compound & space group & case & experiment & theory & remark & result \\
\hline
GaAl7As4Sb4 & Cm & +3% biaxial strain in the (100) plane, other dimensions held & - & MS2 & - & hole effective mass (harmonic mean over directions) 0.224 m_0 \\
GaB₃N₃As & Pmm2, #25 & - & - & revPBE+D3(BJ) & doubtful & hole effective mass (harmonic mean over directions) 0.399 m_0 \\
ordered Mg₀.₁₂₅Zn₀.₈₇₅O & R3m, #160 & biaxial ε_∥ = -0.5%, (101̄0) plane & - & DFT-LDA & - & hole effective mass (harmonic mean over directions) 0.460 m_0 \\
ordered GaSe₀.₇₅S₀.₂₅ & - & two-dimensional crystal, biaxial in-plane strain ε = +0.5% & - & GGA-PBEsol & doubtful & hole effective mass (harmonic mean over directions) 2.818 m_0 \\
SiP & - & sheet, -1% biaxial strain in its plane & - & LAK & - & hole effective mass (harmonic mean over directions) 1.766 m_0 \\
Ti₂PbSrO₆ & P4/mmm, #123 & - & - & vdW-DF-cx & doubtful & hole effective mass (harmonic mean over directions) 1.422 m_0 \\
SiO2 & Fd-3m & +2.4% uniaxial strain along [001] & - & GLLB-SC & doubtful & hole effective mass (harmonic mean over directions) 1.406 m_0 \\
GaAgSeS & I2₁2₁2₁, #24 & biaxial ε_∥ = -3%, (001) plane & - & DFT-LDA & - & hole effective mass (harmonic mean over directions) 0.190 m_0; strain energy 8.986 meV atom⁻¹; direction-averaged in-plane stress σ_ip (positive for tension) -2.219 GPa \\
Ca4HfN4 & P-1 & -2% biaxial strain in the (100) plane & - & GGA-PBEsol & doubtful & hole effective mass (harmonic mean over directions) 1.917 m_0 \\
ordered Ba₀.₅Sr₀.₅Hf₀.₅Ti₀.₅O₃ & Cm, #8 & +1% strain applied along the [001] axis & - & r2SCAN meta-GGA & doubtful & hole effective mass (harmonic mean over directions) 1.304 m_0 \\
In₂ZnSe₄ & Aem2, #39 & - & - & GGA-PBEsol & doubtful & hole effective mass (harmonic mean over directions) 0.219 m_0 \\
ordered Cd₀.₅Zn₀.₅Te & P3m1, #156 & biaxial ε_∥ = +1.6%, (0001) plane & - & revPBE & - & hole effective mass (harmonic mean over directions) 0.228 m_0 \\
GaCaGeH & P3m1, #156 & biaxial ε_∥ = +2%, (0001) plane & - & revPBE & - & hole effective mass (harmonic mean over directions) 0.269 m_0 \\
TiBa₂OF₆ & Cc, #9 & -3% strain applied along the [010] axis & - & GGA-PBEsol & doubtful & hole effective mass (harmonic mean over directions) 1.550 m_0 \\
PbSnO₃ & Amm2, #38 & biaxial ε_∥ = -1.2%, (001) plane & - & GLLB-SC & - & hole effective mass (harmonic mean over directions) 0.917 m_0 \\
Zr3Se2S4 & P-1 & +1% biaxial strain in the (001) plane & - & r2SCAN+D3(BJ) & - & hole effective mass (harmonic mean over directions) 0.736 m_0; strain energy 2.155 meV atom⁻¹; direction-averaged in-plane stress σ_ip (positive for tension) 1.494 GPa \\
half-Heusler CoTiSb & - & under 2 GPa & CoTiSb (half-Heusler C1b, F-43m) at ambient pressure: hole mass 1.9 m_e (single crystal, heavy holes, ARPES) & GGA-PBEsol & doubtful & hole effective mass (harmonic mean over directions) 0.759 m_0 \\
ZrSnSi₂O₈ & I4̄m2, #119 & - & - & GGA-PBEsol & - & hole effective mass (harmonic mean over directions) 2.263 m_0; Hill shear modulus 94.94 GPa; VRH-averaged elastic modulus E 247.4 GPa; elastic tensor component C11 379.2 GPa; elastic tensor component C12 59.45 GPa \\
Al₂GaLuO₆ & R3, #146 & - & - & GGA-PBE & - & hole effective mass (harmonic mean over directions) 3.247 m_0; Hill shear modulus 84.22 GPa; VRH-averaged elastic modulus E 218.4 GPa; elastic tensor component C11 336.8 GPa; elastic tensor component C12 151.6 GPa \\
Pb3Zr2O7 & I4/mmm & at 3 GPa & - & r2SCAN meta-GGA & - & hole effective mass (harmonic mean over directions) 0.551 m_0 \\
cubic CsPbBr3 & Pm-3m & +2.25% shear strain between [001] and [110] & unstrained CsPbBr3 (Pnma): hole mass 0.26 m_e (angle-resolved photoelectron spectroscopy) & PBE+SOC & - & hole effective mass (harmonic mean over directions) 0.118 m_0; strain energy 0.281 meV atom⁻¹; shear stress 0.092 GPa \\
monoclinic BiSrO₃ & - & biaxial ε_∥ = +3%, (001) plane & - & GGA-PBEsol & doubtful & hole effective mass (harmonic mean over directions) 0.956 m_0 \\
BaPbZr2O6 & Pmm2 & +3% biaxial strain in the (100) plane & - & GGA-PBE & doubtful & hole effective mass (harmonic mean over directions) 1.808 m_0 \\
Nb₂MgBa₃O₉ & P3̄m1, #164 & under 2.5 GPa & - & GLLB-SC & - & hole effective mass (harmonic mean over directions) 1.499 m_0 \\
MoSe2 & - & sheet, +1.5% biaxial strain in its plane & - & DFT-LDA & doubtful & hole effective mass (harmonic mean over directions) 0.581 m_0 \\
Al₂InLuO₆ & Cm, #8 & - & - & GGA-PBEsol & - & hole effective mass (harmonic mean over directions) 3.362 m_0 \\
CdI₂ & - & two-dimensional crystal, biaxial in-plane strain ε = +1% & - & GLLB-SC & - & hole effective mass (harmonic mean over directions) 0.675 m_0 \\
ordered In₀.₅Ga₀.₅AlO₃ & R3, #146 & - & - & GGA-PBEsol & doubtful & hole effective mass (harmonic mean over directions) 1.637 m_0 \\
TaScBa₂O₆ & Pmm2, #25 & +3% strain applied along the [100] axis & - & r2SCAN meta-GGA & doubtful & hole effective mass (harmonic mean over directions) 1.790 m_0 \\
InScLa₂O₆ & Fm3̄m, #225 & - & - & GGA-PBEsol & doubtful & hole effective mass (harmonic mean over directions) 0.787 m_0 \\
MgSiAs₂ & Pna2₁, #33 & - & - & r2SCAN+D4 & - & hole effective mass (harmonic mean over directions) 0.341 m_0 \\
ZrK₂O₃ & Pnma, #62 & +4.5% shear, axes [001] and [010] & - & GGA-PBEsol & - & hole effective mass (harmonic mean over directions) 2.332 m_0; strain energy 2.180 meV atom⁻¹; shear stress 0.875 GPa \\